Computed values

CSi3 (Fmm2) / PET-OMat-S (machine-learned potential) / bulk modulus: 119 GPa
ordered Sn0.125Si0.875 (Pmm2) / r2SCAN / bulk modulus: 87 GPa
hcp palladium (P63/mmc) / PBE / bulk modulus: 167 GPa [measured: Pd (phase not stated): bulk modulus 193.1 GPa (single crystal, 300 K, from cubic single-crystal elastic constants)]
IrCo2 (Immm) / PET-OMat-S (machine-learned potential) / bulk modulus: 100 GPa
MnFe2 (C2/m) / MACE-MPA-0 (machine-learned potential) / bulk modulus: 128 GPa
Cu4S3Se (P3m1) / MACE-MPA-0 (machine-learned potential) / bulk modulus: 71 GPa
NaCl-type thulium nitride / PET-OMat-S (machine-learned potential) / bulk modulus: 170 GPa
WO3 (Pm-3m) / PET-MAD-S 1.6 (machine-learned potential) / bulk modulus: 220 GPa [measured: WO3 (P21/c): bulk modulus 27 GPa]
MgHgSeTe (Pmm2) / PBEsol+D3 / bulk modulus: 47 GPa
MnHgSeTe (P3m1) / SevenNet-0 (machine-learned potential) (remark: not the ground state) / bulk modulus: 43 GPa
ordered Ga0.2Sc0.6Al0.2N (Cm) / PET-OMAD-S (machine-learned potential) / bulk modulus: 211 GPa
Ga5P4As (Imm2) / PET-OMat-S+D3(BJ) (machine-learned potential) / bulk modulus: 78 GPa
yttrium niobate (P21) / PBEsol / bulk modulus: 147 GPa
δ′-niobium mononitride / PET-MAD-S 1.6 (machine-learned potential) / bulk modulus: 276 GPa [measured: NbN (hexagonal epsilon-NbN, P63/mmc): bulk modulus 373.3 GPa (ceramic, 300 K, ultrasonic interferometry)]
Sr2ZrNbO6 (P4/mmm) / SevenNet-0 (machine-learned potential) / bulk modulus: 157 GPa
Ta2W2CN (P2/m) / MACE-MPA-0 (machine-learned potential) / bulk modulus: 277 GPa
copper / r2SCAN / bulk modulus: 161 GPa [measured: bulk modulus 140 GPa (293 K, soft)]
SrYCo4C4 (F222) / MACE-MPA-0 (machine-learned potential) / bulk modulus: 183 GPa
Ga5AlAs5Bi (P3m1) / PBEsol / bulk modulus: 63 GPa
Bi6Te5Se (P3m1) / GFN1-xTB (tight binding) / bulk modulus: 73 GPa
CdSnS2 (R3m) / LDA / bulk modulus: 32 GPa
gamma-titanium aluminide, on the lattice of TiGa / r2SCAN / bulk modulus: 140 GPa [measured: unstrained TiAl (γ, P4/mmm): bulk modulus 111 GPa]
Fe2Pt3Ni3 (Pmmm) / EAM (force field) / bulk modulus: 194 GPa
zinc-blende CdS (F-43m) / PET-OMAD-S (machine-learned potential) / bulk modulus: 60 GPa [measured: CdS (P63mc): bulk modulus 61.5 GPa]